Simulation summary

rVV10 gives the rubidium potassium aluminum bromide RbKAl2Br8 (Cmmm, no. 65) (remark: without LO-TO splitting) an ω_max(Γ) of 300 1/cm.

r2SCAN predicts that L12 GeNi3 (Pm-3m, no. 221) (remark: without LO-TO splitting) has an ω_max(Γ) of 298 1/cm.

PET-MAD-S 1.6 (machine-learned potential) gives the scandium indium aluminum nitride ScInAlN3 (P3m1, no. 156) (remark: without LO-TO splitting) an ω_max(Γ) of 714 1/cm.

MACE-MPA-0 (machine-learned potential) predicts that CN4Ta2V3 (P3m1, no. 156) (remark: without LO-TO splitting) has an ω_max(Γ) of 493 1/cm.

In the lab, unstrained GaS (layered hexagonal, P63/mmc) shows a highest zone-centre phonon of 359 cm⁻¹ (Raman spectroscopy). PBE+D3 gives beta-GaS (P63/mmc) (+1.5% biaxial strain in the (0001) plane) (remark: without LO-TO splitting) an ω_max(Γ) of 354 1/cm.

When SnS2 (P-3m1) is measured, the highest zone-centre phonon is 339 cm⁻¹ (single crystal, room-temperature far-infrared reflectivity). MACE-MPA-0+D3(BJ) (machine-learned potential) predicts that 2H-tin disulfide (remark: without LO-TO splitting) has an ω_max(Γ) of 320 1/cm.

PBE+D3(BJ) predicts that HfIP (P3m1, no. 156) (remark: without LO-TO splitting) has an ω_max(Γ) of 306 1/cm.

SevenNet-l3i5+D3(BJ) (machine-learned potential) gives Zn4SnSiO8 (I-4) (remark: without LO-TO splitting) an ω_max(Γ) of 836 1/cm.

PBE gives the titanium molybdenum nitride TiMo2N3 (P-3m1, no. 164) (remark: without LO-TO splitting) an ω_max(Γ) of 591 1/cm.

PBEsol gives the magnesium zirconium titanium oxide Mg2ZrTiO6 (P4/mmm, no. 123) (remark: without LO-TO splitting) an ω_max(Γ) of 894 1/cm.

PET-OMat-S (machine-learned potential) predicts that CuO3SSc2 (P-6m2, no. 187) (remark: without LO-TO splitting) has an ω_max(Γ) of 464 1/cm.

PBEsol predicts that B2 AgMg (Pm-3m, no. 221) (+1.5% biaxial strain in the (111) plane) (remark: without LO-TO splitting) has an ω_max(Γ) of 212 1/cm.

PBE predicts that Co3GeIrSi3 (R3, no. 146) (at 2.5 GPa) (remark: without LO-TO splitting) has an ω_max(Γ) of 399 1/cm.

PET-OMat-S (machine-learned potential) predicts that ordered Ga0.5Al0.5P (Pmc21, no. 26) (remark: without LO-TO splitting) has an ω_max(Γ) of 424 1/cm.

RPBE predicts that antifluorite sodium sulfide (remark: without LO-TO splitting) has an ω_max(Γ) of 194 1/cm.

PBEsol predicts that N8Si3Zr3 (R-3m, no. 166) (remark: without LO-TO splitting) has an ω_max(Γ) of 876 1/cm.

PBEsol predicts that ordered ZnSe0.5S0.5 (P3m1, no. 156) (remark: without LO-TO splitting) has an ω_max(Γ) of 330 1/cm.

PBE gives the silver tungsten oxide AgWO3 (Pm-3m, no. 221) (remark: without LO-TO splitting) an ω_max(Γ) of 589 1/cm.

SevenNet-0 (machine-learned potential) predicts that CGeNb2 (P63/mmc, no. 194) (on the lattice of Nb2CIn) (remark: without LO-TO splitting) has an ω_max(Γ) of 525 1/cm.

SevenNet-0 (machine-learned potential) predicts that YBO3 (R-3c) (remark: without LO-TO splitting) has an ω_max(Γ) of 801 1/cm.

PBEsol predicts that Al3P2As (Imm2) (+1% uniaxial strain along [001]) (remark: without LO-TO splitting) has an ω_max(Γ) of 429 1/cm.

GFN1-xTB (tight binding) predicts that B2NP (P3m1) (remark: without LO-TO splitting) has an ω_max(Γ) of 967 1/cm.

PET-OMAD-S+D3(BJ) (machine-learned potential) predicts that AsGaIn2Sb2 (Imm2, no. 44) (remark: without LO-TO splitting) has an ω_max(Γ) of 230 1/cm.

PBEsol predicts that ordered Sn0.5Ge0.5Te (R-3m, no. 166) (remark: without LO-TO splitting) has an ω_max(Γ) of 141 1/cm.